formula  space group  system  method  result  experiment
Y₂Cl₃  No. 12  +3.6% (001) biaxial strain, out-of-plane dimension fixed  DFT-PBE  energy relative to the unstrained cell 7.289 meV/atom; mean in-plane stress, positive in tension 1.518 GPa  -
GeC₃O₈  No. 5  +4.5% (001) biaxial strain, out-of-plane dimension fixed  DFT (r2SCAN)  mean electron effective mass 0.89 electron masses  -
GaIn₃O₆  No. 6  +3% [100] uniaxial strain  DFT-PBEsol  mean electron effective mass 0.15 electron masses  -
rhombohedral graphite (C)  No. 166  -  DFT (LDA)  volume 8.6 Å³ per atom  volume 8.74 Å³/atom (diffraction)